We ran rSCAN on Br2 H1 K1 [I4/mcm] ([001]–[100] shear strain: +1.5%) and found that its reciprocal of the direction-averaged inverse hole effective mass is 1.051 m₀, its strain energy per atom is 0.110 meV/atom and its tangential stress is 0.086 GPa.

We ran r²SCAN+rVV10 on C26H8Br2F14N2O4 [P-1] (under 1 GPa) and found that its me* is 2.16 m₀.

When CsSr2BiO5 [Immm] (on the lattice of RbSr2BiO5) is calculated with r2SCAN, the me* is 0.58 m₀.

When H4 I1 In1 Na2 O4 [P4/nmm] is calculated with PBEsol, the reciprocal of the direction-averaged inverse hole effective mass is 1.171 m₀.

When Mg3Ga2O6 [R3m] is calculated with HSE06, the lattice parameter a is 3.215 Å, the c lattice constant is 40.72 Å, the ρ is 4.214 g/cm^3 and the average nearest-neighbor distance is 1.950 Å.

When Co4 Mn3 Pd1 [P-4m2] is calculated with r2SCAN (remark: doubtful: two programs disagree under PBEsol), the mean atomic volume is 12.6 Å3/atom.

When TiCoPtZn [F-43m] (on the lattice of TiCoNiZn) is calculated with r2SCAN, the bulk elastic modulus is 321 GPa.

When F6 Fe1 Rb1 [R-3] (cell parameters taken from KFeF6) is calculated with PET-OMat-S (machine-learned potential), the bulk elastic modulus is 25 GPa.

We ran HSE06 on Co4 Mn1 Te6 [R-3] (ε_biax = -1% in the (0001) plane) (remark: not the ground state) and found that its magnetic moment is 0.69 Bohr magnetons per atom.

We ran PBEsol on Bi1 Th1 [R-3m] and found that its frequency of the lowest Γ-point optical mode (negative values denote imaginary frequencies) is 50.23 cm-1.

We ran rVV10 on C6H14P4O4Te2 [P-1] (ε_biax = -1.2% in the (001) plane) and found that its mean atomic volume is 13.5 Å3/atom.

When B27-titanium monoboride (uniaxial strain ∥ [100]: +3%) is calculated with AM05, the density of states within about 0.2 eV of the Fermi energy is 0.510 states/eV per atom.

When Mo1 N12 W1 Zr6 [Cm] is calculated with TASK, the calculated Eg (direct) is 2.515 eV.

We ran N12 on H8 Pb8 Se1 Te3 [C2/m] (remark: doubtful: it includes the strain energy of another functional's geometry) and found that its E_f is 0.20 eV/atom.

We ran PBEsol on Cu1 K5 P2 [R-3m] and found that its mean atomic volume is 28.3 Å3/atom.

When Ag2 Ca3 Sn1 [P4/mmm] is calculated with HISS, the bulk elastic modulus is 36 GPa.

When Ge2N2O [Imm2] (+2% biaxial strain in the (100) plane, other dimensions held) is calculated with LDA, the reciprocal of the direction-averaged inverse hole effective mass is 1.379 m₀, the strain energy per atom is 6.455 meV/atom and the ⟨σ∥⟩ (tension positive) is 3.877 GPa.

We ran r²SCAN+D3(BJ) on C2 Hf1 N2 W2 Zr1 [C2/m] (remark: doubtful: it includes the strain energy of another functional's geometry) and found that its E_f is -0.66 eV/atom.

When As1 Nb1 Ni1 [P-62m] is calculated with SevenNet-0 (machine-learned potential), the GH is 46.22 GPa, the VRH Young's modulus is 128.5 GPa, the elastic constant C11 is 238.6 GPa, the elastic constant C12 is 151.1 GPa, the elastic constant C13 is 178.2 GPa and the elastic constant C33 is 282.4 GPa.

We ran r2SCAN on Au1 In5 Ni3 Sn3 [Cm] and found that its density of states within about 0.4 eV of the Fermi energy is 0.361 states/eV per atom.

When Al8 As3 P1 Sb4 [C2] is calculated with PBEsol, the mean atomic volume is 25.5 Å3/atom.

We ran r²SCAN+SOC on Cr2 Hf3 Si4 Ti1 [Amm2] (uniaxial strain ∥ [100]: -1%) and found that its density of states within about 0.2 eV of the Fermi energy is 0.427 states/eV per atom.

We ran rev-vdW-DF2 on molybdic oxide-II [P2_1/m] (under uniaxial strain of +3% in the [100] direction, other dimensions fixed) and found that its calculated bandgap energy is 2.25 eV. As measured, unstrained MoO3 (orthorhombic alpha-MoO3, Pnma) has a band gap of 3.2 eV.

When Hf3 O2 Sn1 [C2/m] is calculated with r2SCAN, the mean atomic volume is 15.8 Å3/atom.

We ran LDA (VWN) on TaV2Ge2 [P4/mbm] (-1% uniaxial strain along [100]) and found that its density of states within about 0.2 eV of the Fermi energy is 0.777 states/eV per atom.

We ran SevenNet-0 (machine-learned potential) on Al2 Ba1 Hf1 O6 [P4/mmm] and found that its E_f is -2.88 eV/atom.

We ran r2SCAN on Cu1 Sb1 [P2_1/m] (under 2 GPa) and found that its maximum distance from Sb to its first-shell neighbors is 2.889 Å and its relative volume change is -2.107 %.

When Al4 Ni5 W1 [P4/mmm] is calculated with HSE06, the E_f is -0.51 eV/atom.

We ran PBEsol on Fe4 Ir1 [I4/m] (ε_biax = -1.2% in the (100) plane) and found that its mean atomic volume is 11.6 Å3/atom.

When Ba2TiSnO6 [P4/mmm] (+3.6% shear strain between [001] and [110]) is calculated with rigid-ion Morse (force field), the strain energy per atom is 6.070 meV/atom and the tangential stress is 4.031 GPa.

When BaGe3Te4 [Pm] is calculated with HSE06, the onset energy of strong light absorption (abs. coeff. 10/μm) is 1.437 eV, the reflectance R at λ = 589 nm is 40.62 %, the refractive index at 589 nm is 4.005, the absorption index k at 589 nm is 1.389, the refractive index at 193 nm is 1.310 and the absorption index k at 193 nm is 2.060.

We ran rVV10 on Sb1 Sn3 [I-42d] and found that its density of states within about 0.2 eV of the Fermi energy is 0.499 states/eV per atom.